We ran r²SCAN on the (010) facet of IrPdSi2 (P21/m, No. 11) (5.3 Å thick) and found that its E_surf is 1.9 J m⁻².
When a neutral Al-on-Ga antisite defect (Al_Ga) in GaAlBAs3 (Imm2, No. 44) (54-site supercell, all Δμ = 0 relative to the elemental phases) is calculated with PBEsol+D3(BJ) (remark: doubtful: it includes the strain energy of another functional's geometry), the defect formation energy is -0.1 eV.
When a neutral vacancy on the vanadium sublattice (v_V) (site 1 of 3) in TiV3In2C2 (P3m1, No. 156) (supercell of 32 atoms) is calculated with GGA-PBEsol, the average DOS within approximately ±0.4 eV of the Fermi level is 0.584 states/eV per atom.
We ran BEEF-vdW on a neutral H interstitial in In4GaP5 (I-4) (30-atom cell, from the pure elements) (remark: doubtful: it includes the strain energy of another functional's geometry) and found that its defect formation energy is 2.1 eV.
When NiNbO4 (C2/m, No. 12) is calculated with GGA-PBEsol (remark: without LO-TO splitting), the highest-frequency Γ mode without LO–TO splitting is 890 1/cm.
When a Zr dopant on a Hf site (Zr_Hf) (site 5 of 5) in Hf5Ti2C3N4 (R3m, No. 160) (Zr doping level: 20%) is calculated with revTPSS, the average DOS within approximately ±0.4 eV of the Fermi level is 0.275 states/eV per atom.
When RhInBi (F-43m, No. 216) is calculated with MACE-MPA-0 (machine-learned potential), the isotropic shear modulus μ (Hill approximation) is 20.77 GPa, the VRH-averaged elastic modulus E is 56.21 GPa, the elastic tensor component C11 is 98.88 GPa, the elastic tensor component C12 is 46.34 GPa, the elastic tensor component C44 is 17.73 GPa and the Poisson's ratio (Hill) is 0.353.
We ran HSE06 on a Pd dopant on a Cu site (Pd_Cu) in Nb4CuSi (P4/mcc, No. 124) (1 out of 8) and found that its energy of substitution is -0.6 eV.
When PtAg3 (I4/mmm, No. 139) is calculated with GGA-PBEsol, the Debye temperature derived from elastic moduli is 240.0 K.
We ran r²SCAN on a neutral vacancy on the Hf sublattice (V_Hf) (site 4 of 4) in Hf8Al4CN3 (P-3m1, No. 164) (supercell of 48 atoms) and found that its avg. 1NN radial relaxation around the defect (+ outward, − inward) is 0.095 Å and its maximum change in position of a host atom is 0.108 Å.
We ran GGA-PBEsol on Mg4Pd6BiSb (C2/m, No. 12) and found that its average DOS within approximately ±0.4 eV of the Fermi level is 0.340 states/eV per atom and its mixing enthalpy with respect to P-3m1 Mg2Pd3Sb and P-3m1 Mg2Pd3Bi is -1.513 meV/atom.
When AgCu2BiF8 (I422, No. 97) is calculated with HISS (remark: doubtful), the theoretical largest spacing between adjacent energy levels near the Fermi level is 4.745 eV.
We ran v2-sregTM on Hf6NbC4N3 (Cm, No. 8) and found that its average DOS within approximately ±0.4 eV of the Fermi level is 0.211 states/eV per atom.
When the (100) facet of ScCoFeGe2 (I-4m2, No. 119) (7.7 Å thick) is calculated with GGA-PBEsol (remark: doubtful), the electron work function is 4.4 eV.
We ran HSEsol on ordered CuSbSe0.25S0.75Te (Pm, No. 6) (remark: doubtful: it includes the strain energy of another functional's geometry) and found that its mixing enthalpy with respect to R-3m CuSbSeTe and R-3m CuSbSTe is 0.364 meV/atom.
When Rb2SnI6 (P21/c, No. 14) is calculated with r²SCAN, the average volume per atom is 44 Å³ per atom. When Rb2SnI6 (Fm-3m) is measured, the volume is 43.36 Å³/atom (diffraction).
When Co substituting for Ni in NiZnAs (F-43m) (1 in 8) is calculated with HISS, the average DOS within approximately ±0.4 eV of the Fermi level is 0.332 states/eV per atom.
When a Se dopant on an O site (Se_O) in Sc3IrO (Cmcm, No. 63) (1 out of 6) is calculated with optB88-vdW, the average DOS within approximately ±0.4 eV of the Fermi level is 0.747 states/eV per atom.
When NdNiSb2 (P4/nmm, No. 129) is calculated with PBEsol+U, the average DOS within approximately ±0.2 eV of the Fermi level is 1.275 states/eV per atom, the near-EF spin polarization is 57.35 % and the largest on-site spin moment is 3.581 μB.
When a Fe dopant on a Pd site (Fe_Pd) in A15 V3Pd (1 out of 8) is calculated with r²SCAN, the energy of substitution is 0.1 eV.
When a Cu dopant on a Sn site (Cu_Sn) in D019 Ti3Sn (1 out of 6) is calculated with r²SCAN, the unit-cell parameter a is 5.841 Å, the c-axis length is 4.732 Å, the avg. dopant–NN distance (12 neighbors) is 2.862 Å and the per-atom volume change ΔV/V0 is -1.978 %.
When the (110) facet of Sc4ZrRh (C2/m, No. 12) (9.4 Å thick) is calculated with PET-OMat-S (machine-learned potential), the E_surf is 1.4 J m⁻².
We ran HSE06 on BaInP (Pnma, No. 62) (remark: doubtful: it includes the strain energy of another functional's geometry) and found that its heat of formation is -0.9 eV atom⁻¹.
We ran SCAN on ordered GeSe0.5Te0.5 (R3m, No. 160) and found that its average volume per atom is 25 Å³ per atom.
When the (100) facet of Co2Pd6Ni (Fmmm, No. 69) (3.8 Å thick) is calculated with PBEsol+DMFT, the maximum long-time d-shell magnetic moment in the paramagnetic phase is 1.906 μB and the maximum instantaneous local moment of a d shell is 2.012 μB.
We ran MACE-MPA-0 (machine-learned potential) on a Sc dopant on a Ti site (Sc_Ti) in TiGa6 (P63/mmc, No. 194) (1 out of 6) and found that its energy of substitution is 0.2 eV.
We ran PBEsol+DMFT on a neutral Te vacancy in NbTeBr3 (P2/c) (40-atom cell) and found that its maximum long-time d-shell magnetic moment in the paramagnetic phase is 0.069 μB and its maximum instantaneous local moment of a d shell is 1.597 μB.
When Au5Sn (C2/m, No. 12) is calculated with GGA-PBEsol, the heat of formation is -0.1 eV atom⁻¹. As measured, Au5Sn (ζ′, hcp, R32) has a formation enthalpy of -34.8 kJ/mol.
We ran HSE06 on a neutral vacancy on the Cd sublattice (V_Cd) (site 3 of 3) in Cd3HgZn2Te6 (P3m1, No. 156) (36-site supercell, all Δμ = 0 relative to the elemental phases) (remark: doubtful: it includes the strain energy of another functional's geometry) and found that its defect formation energy is 2.8 eV.
When the (001) facet of CrB-type YSi (22.8 Å thick) is calculated with GGA-PBEsol, the E_surf is 1.4 J m⁻².
We ran GGA-PBEsol on a P dopant on a S site (P_S) (site 3 of 3) in Cd6S5Se (P2/m, No. 10) (1 out of 10) and found that its average DOS within approximately ±0.4 eV of the Fermi level is 0.261 states/eV per atom.
We ran r2SCANh on Ag substituting for Zn (site 3 of 4) in BeZn4S3Te2 (R3m) (25% Ag) (remark: doubtful) and found that its theoretical largest spacing between adjacent energy levels near the Fermi level is 0.844 eV.